r²SCAN gives the point defect Pt_Nb (12-fold site) in tetragonal Nb₅Se₄ in I4/m (dopant: Pt, 10%) a unit cell dimension a of 10.05 Å, a cell length c of 3.353 Å, an average distance from the impurity site to the 12 nearest atoms of 2.888 Å and a ΔV_atom/V_atom of -0.785 %.
HSE gives cubic MnZrSr₂O₆ in Fm-3m (remark: not the ground state) a unit cell dimension a of 7.891 Å, a ρ of 5.642 g cm⁻³, a mean NN distance of 2.085 Å and a mean separation ⟨d⟩ between strontium and its 12 closest neighbors of 2.791 Å. As measured, MnZrSr2O6 (Fm-3m) has a = 7.84 Å (polycrystal, X-ray diffraction).
r²SCAN gives the point defect C_N (next to 3 Mo and 3 Zr) in orthorhombic MoZrN₂ in Pnma (on 1 of 16 sublattice sites) a unit cell dimension a of 5.533 Å, a unit-cell edge length b of 3.063 Å, a cell length c of 10.44 Å, an average distance from the impurity site to the 6 nearest atoms of 2.225 Å and a ΔV_atom/V_atom of 0.362 %.
r²SCAN gives tetragonal PdRuYSi₂ in I-4m2 a unit cell dimension a of 4.058 Å and a cell length c of 10.03 Å.
r²SCAN+rVV10 predicts that the point defect S_Se (site 2 of 2) in trigonal Ge₃Se₂Te in P3m1 (on 1 of 8 sublattice sites) has a unit cell dimension a of 3.991 Å, a cell length c of 10.53 Å, an average distance from the impurity site to the 3 nearest atoms of 2.517 Å and a ΔV_atom/V_atom of -0.794 %.
r²SCAN gives Al4CO4 in Cmc21 a unit cell dimension a of 5.738 Å, a unit-cell edge length b of 8.538 Å and a cell length c of 9.095 Å. As measured, it has a = 5.76, b = 8.537, c = 9.121 Å (diffraction, on the paper's own axes).
r²SCAN predicts that the point defect Zn_In (site 1 of 2) in tetragonal ordered In₀.₇₅Al₀.₂₅P in I-42m (on 1 of 12 sublattice sites) has a unit cell dimension a of 5.746 Å, a cell length c of 11.57 Å, an average distance from the impurity site to the 4 nearest atoms of 2.396 Å and a ΔV_atom/V_atom of -1.588 %.
GGA-PBEsol gives monoclinic V₂BaO₆ in C2/m a unit cell dimension a of 11.75 Å, a unit-cell edge length b of 3.731 Å and a cell length c of 7.453 Å.
r²SCAN predicts that W substituting for Ta in TaNb5As2P4 in P1 (1 in 4) has a unit cell dimension a of 3.374 Å, a unit-cell edge length b of 3.367 Å, a cell length c of 17.48 Å, an average distance from the impurity site to the 6 nearest atoms of 2.521 Å and a ΔV_atom/V_atom of -0.360 %.
r²SCAN gives the point defect Ti_Mo (next to 7 Mo, 6 Nb and 1 V) in monoclinic Mo₃VNb in C2/c (on 1 of 18 sublattice sites) a unit cell dimension a of 4.444 Å, a unit-cell edge length b of 15.71 Å, a cell length c of 4.450 Å, an average distance from the impurity site to the 14 nearest atoms of 2.932 Å and a ΔV_atom/V_atom of 0.039 %.
r²SCAN predicts that the point defect C_N (site 4 of 8) in trigonal Mo₃NbN₄ in P3m1 (dopant: C, 4.17%) has a unit cell dimension a of 2.874 Å, a cell length c of 22.88 Å, an average distance from the impurity site to the 6 nearest atoms of 2.210 Å and a ΔV_atom/V_atom of 0.336 %.
r²SCAN gives Ga2Al5Sb7 in R3m a unit cell dimension a of 4.360 Å and a cell length c of 74.72 Å.
r²SCAN gives tetragonal CuScY in I4mm a unit cell dimension a of 3.351 Å, a cell length c of 12.02 Å, a ρ of 4.856 g cm⁻³, a mean NN distance of 2.843 Å and a minimum distance between any two atoms of 2.750 Å.
HSE gives vanadium incorporated on the Cd sublattice in orthorhombic CdAg₂SiS₄ in Pmn2₁ (on 1 of 4 sublattice sites) a unit cell dimension a of 7.784 Å, a unit-cell edge length b of 7.004 Å, a cell length c of 6.556 Å, an average distance from the impurity site to the 4 nearest atoms of 2.469 Å and a ΔV_atom/V_atom of -0.777 %.
HSE predicts that tetragonal ZrBaO₃ in I4/mcm has a unit cell dimension a of 5.928 Å, a cell length c of 8.389 Å, a ρ of 6.231 g cm⁻³, a mean NN distance of 2.260 Å and a mean separation ⟨d⟩ between barium and its 12 closest neighbors of 2.965 Å. Experiment gives ZrBaO3 (perovskite type, Pm-3m) a density of 6.232 g/cm³ (X-ray cell volume).
r²SCAN predicts that the point defect Al_Fe (site 2 of 3) in orthorhombic Ni₇Pt₄Fe₅ in Pmmm (dopant: Al, 20%) has a unit cell dimension a of 3.668 Å, a unit-cell edge length b of 3.645 Å, a cell length c of 14.85 Å, an average distance from the impurity site to the 12 nearest atoms of 2.629 Å and a ΔV_atom/V_atom of 0.335 %.
GGA-PBEsol predicts that a slab model of the (110) surface of ordered MgZr₀.₅Ti₀.₅ (thickness ≈ 8 Å) has a unit cell dimension a of 4.193 Å, a unit-cell edge length b of 9.444 Å, a mean NN distance of 2.889 Å and a distance between the outermost atomic planes of 6.610 Å.
HSE predicts that Ir substituting for Ga (site 1 of 2) in beta-Ga2Se3 in Cc (1 in 12) has a unit cell dimension a of 6.758 Å, a unit-cell edge length b of 11.75 Å, a cell length c of 6.644 Å, an average distance from the impurity site to the 4 nearest atoms of 2.393 Å and a ΔV_atom/V_atom of -1.214 %.
r²SCAN predicts that the point defect Mn_Mg in tetragonal Pd₆TaMg in P4/mmm (on 1 of 4 sublattice sites) has a unit cell dimension a of 3.938 Å, a cell length c of 7.821 Å, an average distance from the impurity site to the 12 nearest atoms of 2.792 Å and a ΔV_atom/V_atom of -0.202 %.
r²SCAN predicts that tetragonal GaCuPt₂ in I4/mmm has a unit cell dimension a of 3.998 Å and a cell length c of 6.971 Å.
r²SCAN gives Ir substituting for Nb in Sr2AlNbO6 in Fm-3m (1 in 4) a unit cell dimension a of 7.776 Å, an average distance from the impurity site to the 6 nearest atoms of 1.972 Å and a ΔV_atom/V_atom of -0.522 %.
r²SCAN+D3(BJ) gives Pt3SnSeS7 in Cm a unit cell dimension a of 22.51 Å, a unit-cell edge length b of 3.594 Å and a cell length c of 6.212 Å.
r²SCAN predicts that the point defect In_Ga (site 1 of 3) in orthorhombic Ga₈CuMg₂ in Cmmm (on 1 of 24 sublattice sites) has a unit cell dimension a of 5.915 Å, a unit-cell edge length b of 5.983 Å, a cell length c of 10.94 Å, an average distance from the impurity site to the 12 nearest atoms of 3.048 Å and a ΔV_atom/V_atom of 1.718 %.
GGA-PBEsol predicts that VMn5Ga4 in P4/mmm has a unit cell dimension a of 2.829 Å, a cell length c of 15.43 Å, a ρ of 8.133 g cm⁻³, a mean NN distance of 2.511 Å and a minimum distance between any two atoms of 2.421 Å.
r²SCAN gives α-VLi₇N₄ a unit cell dimension a of 6.708 Å and a cell length c of 4.841 Å. In the lab, it shows a = 6.758, c = 4.882 Å (diffraction).
GGA-PBEsol gives the point defect Re_In in NaCl-type InAs (on 1 of 16 sublattice sites) a unit cell dimension a of 5.641 Å, an average distance from the impurity site to the 6 nearest atoms of 2.524 Å and a ΔV_atom/V_atom of -0.798 %.
r²SCAN gives the point defect B_Ge (site 1 of 3) in triclinic CaGe₂O₅ (on 1 of 8 sublattice sites) a unit cell dimension a of 5.673 Å, a unit-cell edge length b of 5.389 Å, a cell length c of 6.623 Å and a ΔV_atom/V_atom of -1.645 %.
GGA-PBEsol gives a slab model of the (10-10) surface of Bi₂Ti₆P (film thickness ~12 Å, plane indexed on the ordered lattice) a unit cell dimension a of 3.512 Å, a unit-cell edge length b of 7.237 Å, a mean NN distance of 2.565 Å and a distance between the outermost atomic planes of 10.79 Å.
r²SCAN gives rhombohedral Ti₄Hf₃C₇ in R-3m a unit cell dimension a of 3.168 Å and a cell length c of 53.99 Å.
HSE predicts that Al substituting for In in AgInTe2 in I-42d (25% Al) has a unit cell dimension a of 6.498 Å, a cell length c of 12.64 Å, an average distance from the impurity site to the 4 nearest atoms of 2.646 Å and a ΔV_atom/V_atom of -2.524 %.
r²SCAN gives Al substituting for Zn (site 1 of 2) in HgZn3Te4 in Pmm2 (1 in 12) a unit cell dimension a of 4.386 Å, a unit-cell edge length b of 8.815 Å, a cell length c of 6.307 Å, an average distance from the impurity site to the 4 nearest atoms of 2.654 Å and a ΔV_atom/V_atom of 1.197 %.
r²SCAN predicts that In substituting for Sb in Pt7Sb in Fm-3m (25% In) has a unit cell dimension a of 7.983 Å, an average distance from the impurity site to the 12 nearest atoms of 2.821 Å and a ΔV_atom/V_atom of -0.244 %.